Calculated properties

1. Zn2MgAl2 in I4/mmm: HISS cell volume per atom 18 Å³/atom
2. zinc-blende SiGe in F-43m: MS0 cell volume per atom 21 Å³/atom
3. ZnIn3SbTe4 in P1: r2SCAN+D3(BJ) cell volume per atom 34 Å³/atom
4. CsHf2N3 in P-3m1: PET-OMat-S (machine-learned potential) cell volume per atom 15 Å³/atom
5. CsZnAs in P-6m2: PBEsol cell volume per atom 30 Å³/atom
6. ZnSe in R3m, +1% isotropic strain within the (0001) plane: Stillinger-Weber (force field) cell volume per atom 23 Å³/atom; vs measured: unstrained ZnSe (F-43m): volume 22.76 Å³/atom (diffraction)
7. Sr2AlTaO6 in C2/m: r2SCAN (remark: doubtful) cell volume per atom 12 Å³/atom
8. NaIn2ClBr2 in I4/mmm: PBEsol cell volume per atom 31 Å³/atom
9. MgCdZnO3 in Cm: HSE06 cell volume per atom 13 Å³/atom
10. SrCa5O6 in C2/m, -0.5% isotropic strain within the (001) plane: PBEsol cell volume per atom 14 Å³/atom
11. CuAuZnGeSe4 in I-4: PET-MAD-S 1.6 (machine-learned potential) cell volume per atom 23 Å³/atom
12. Hg6SeSTe4 in C2: LDA (remark: doubtful: it relaxed to a cell whose proportions differ from the given one's by over 8%) cell volume per atom 26 Å³/atom
13. La2Au2Zn4InGa in C222: r2SCAN cell volume per atom 21 Å³/atom
14. ZnAl2SnO6 in R3: r2SCAN+D3(BJ)-ATM cell volume per atom 10 Å³/atom
15. Nb2VCN2 in Amm2: optPBE-vdW cell volume per atom 11 Å³/atom
16. SrO in P63/mmc: r2SCAN+SOC cell volume per atom 20 Å³/atom; vs measured: SrO (Fm-3m): volume 17.01 Å³/atom (diffraction)